r2SCAN meta-GGA predicts that Sr3Ca2Al9 (R-3m) (remark: metallic, and in good metals electrons carry most of the heat) has an electronic thermal conductivity κ<sub>e</sub> at room temperature estimated using the Wiedemann-Franz law of 21 W/(m·K), a B/G ratio of 1.33, a longitudinal elastic wave velocity (v<sub>l</sub>) of 5.82 km s⁻¹, a transverse acoustic velocity of 3.57 km s⁻¹, a mean sound speed of 3.94 km s⁻¹, a Debye temperature θ<sub>D</sub> of 406 K and a minimum lattice contribution to the thermal conductivity of 0.86 W/(m·K).

r2SCAN meta-GGA predicts that tetragonal Nb<sub>5</sub>Se<sub>4</sub> (I4/m) (remark: metallic, and in good metals electrons carry most of the heat) has a Wiedemann–Franz estimate of the electron thermal conductivity in PBEsol at room temperature of 9.2 W/(m·K), a B/G ratio of 2.24, a longitudinal elastic wave velocity (v<sub>l</sub>) of 5.07 km s⁻¹, a transverse acoustic velocity of 2.68 km s⁻¹, a mean sound speed of 2.99 km s⁻¹, a Debye temperature θ<sub>D</sub> of 334 K and a minimum lattice contribution to the thermal conductivity of 0.82 W/(m·K). Experimentally, Nb5Se4 (I4/m) has a Debye temperature of 298 K (polycrystal, calorimetric, low-temperature heat capacity).

r2SCAN meta-GGA gives hexagonal V<sub>3</sub>InC<sub>2</sub> (P6<sub>3</sub>/mmc) (remark: metallic, and in good metals electrons carry most of the heat) an electronic thermal conductivity κ<sub>e</sub> at room temperature estimated using the Wiedemann-Franz law of 24 W/(m·K), a B/G ratio of 1.36, a longitudinal elastic wave velocity (v<sub>l</sub>) of 7.19 km s⁻¹, a transverse acoustic velocity of 4.38 km s⁻¹, a mean sound speed of 4.84 km s⁻¹, a Debye temperature θ<sub>D</sub> of 634 K and a minimum lattice contribution to the thermal conductivity of 1.7 W/(m·K).

r2SCAN meta-GGA gives HoCu4Ag (F-43m) (remark: metallic, and in good metals electrons carry most of the heat) an electronic thermal conductivity κ<sub>e</sub> at room temperature estimated using the Wiedemann-Franz law of 27 W/(m·K), a B/G ratio of 2.81, a longitudinal elastic wave velocity (v<sub>l</sub>) of 4.26 km s⁻¹, a transverse acoustic velocity of 2.09 km s⁻¹, a mean sound speed of 2.35 km s⁻¹, a Debye temperature θ<sub>D</sub> of 286 K and a minimum lattice contribution to the thermal conductivity of 0.79 W/(m·K).

r2SCAN meta-GGA gives SrHfPt (P4/nmm) (remark: metallic, and in good metals electrons carry most of the heat) an electronic thermal conductivity κ<sub>e</sub> at room temperature estimated using the Wiedemann-Franz law of 22 W/(m·K), a B/G ratio of 2.29, a longitudinal elastic wave velocity (v<sub>l</sub>) of 3.17 km s⁻¹, a transverse acoustic velocity of 1.67 km s⁻¹, a mean sound speed of 1.86 km s⁻¹, a Debye temperature θ<sub>D</sub> of 185 K and a minimum lattice contribution to the thermal conductivity of 0.40 W/(m·K).

r2SCAN meta-GGA predicts that monoclinic Ta<sub>4</sub>CN (C2/m) (remark: metallic, and in good metals electrons carry most of the heat) has an electronic thermal conductivity κ<sub>e</sub> at room temperature estimated using the Wiedemann-Franz law of 44 W/(m·K), a B/G ratio of 2.01, a longitudinal elastic wave velocity (v<sub>l</sub>) of 5.53 km s⁻¹, a transverse acoustic velocity of 3.02 km s⁻¹, a mean sound speed of 3.37 km s⁻¹, a Debye temperature θ<sub>D</sub> of 421 K and a minimum lattice contribution to the thermal conductivity of 1.1 W/(m·K).

r2SCAN meta-GGA predicts that HfNb2C3 (Immm) (remark: metallic, and in good metals electrons carry most of the heat) has an electronic thermal conductivity κ<sub>e</sub> at room temperature estimated using the Wiedemann-Franz law of 31 W/(m·K), a B/G ratio of 1.38, a longitudinal elastic wave velocity (v<sub>l</sub>) of 7.74 km s⁻¹, a transverse acoustic velocity of 4.70 km s⁻¹, a mean sound speed of 5.20 km s⁻¹, a Debye temperature θ<sub>D</sub> of 683 K and a minimum lattice contribution to the thermal conductivity of 1.9 W/(m·K).

r2SCAN meta-GGA gives orthorhombic ordered Ba<sub>0.5</sub>Sr<sub>0.5</sub> (Cmmm) (remark: metallic, and in good metals electrons carry most of the heat) an electronic thermal conductivity κ<sub>e</sub> at room temperature estimated using the Wiedemann-Franz law of 24 W/(m·K), a B/G ratio of 1.70, a longitudinal elastic wave velocity (v<sub>l</sub>) of 2.47 km s⁻¹, a transverse acoustic velocity of 1.42 km s⁻¹, a mean sound speed of 1.58 km s⁻¹, a Debye temperature θ<sub>D</sub> of 119 K and a minimum lattice contribution to the thermal conductivity of 0.19 W/(m·K).